crystal	symmetry	system	method	result	experimental value
TlHgAuSe2	No. 13	-	HSE06+D3	calculated band gap 0.61 eV	-
LiMoF4	No. 60	-	r2SCAN+U	calculated least direct gap 4.36 eV	-
lithium perrhenate	No. 159	-	r2SCAN+rVV10	net moment 0.00 μB/atom	-
K2TlSbI6	R3	-	DFT-HSE06	calculated least direct gap 2.08 eV	-
Ba3Cr4Mn2As6	No. 71	-	DFT-PBE	energy of formation -0.56 eV/atom	-
NaInTe2	No. 140	-	HSEsol	net moment 0.00 μB/atom	-
Ti3V2Zn4B10	No. 160	-	DFT-PBE	density 5.34 g/cm³; cohesive energy 5.57 eV/atom; states at Fermi level 0.29 per eV per atom	-
CoFeF6	No. 14	transition: Néel	r2SCAN+U fit to orders, mean field	mean-field Néel temperature by the fit to orders 583 K	-
silyl bromide	No. 14	-	DFT-HSE06	calculated least direct gap 6.03 eV	-
Hf2TaPt3Sn3	No. 119	-	DFT-PBE	energy of formation -0.71 eV/atom	-
TlInBr2	No. 166	-	DD-RSH-CAM with spin-orbit coupling	calculated excess of the least direct gap over the band gap by DD-RSH-CAM 0.01 eV	-
KAg2PS4	No. 121	-	DFT-PBE	calculated band gap 1.21 eV	optical gap = 2.92 eV (at an unstated temperature, from a Tauc plot)
η-Hf3N2	R-3m	-	r2SCAN+rVV10	net moment 0.00 μB/atom	-
Ta2Ni9Bi	No. 139	-	DFT-r2SCAN	net moment 0.00 μB/atom	-
Rb3K5Be8O12	P1	-	r2SCAN+rVV10	bulk modulus 52 GPa	-
ferric titanate	No. 2	transition: Curie	r2SCAN+U fit to orders	Curie-Weiss temperature by the fit to orders -478 K	-
K2PtI4	P4/mmm	-	DFT-HSE06	calculated least direct gap 2.22 eV	-
ilmenite-type manganese metagermanate	-	-	PBE+U	density 5.33 g/cm³	MnGeO3 (orthopyroxene, Pbca): density = 4.777 g/cm³ (calculated from lattice constants, X-ray diffraction)
PbLu2Se4	Cmc21	-	HSE06+D3	volume 25.7 Å³/atom	-
orthorhombic NaClO4	Cmcm	-	r2SCAN+rVV10	energy of formation -0.71 eV/atom	formation enthalpy = -383.3 kJ/mol (298 K)
C16 Zr2Fe	-	-	DFT-r2SCAN	largest atomic moment 2.26 μB; magnetisation 0.32 T; size of the spin polarisation at Fermi level 29 %; lead of parallel spins over the best other order 16 meV per magnetic atom	-
FeH2B2O5	No. 8	-	r2SCAN+U	largest atomic moment 3.45 μB; magnetisation 0.00 T; lead of parallel spins over the best other order -1 meV per magnetic atom	-
high-temperature clinopyroxene LiCrSi2O6	-	-	DFT-PBE	volume 10.5 Å³/atom	volume = 10.15 Å³/atom (335 K, diffraction)
Cs6PtSeI2	No. 99	-	r2SCAN+rVV10	energy of formation -1.07 eV/atom	-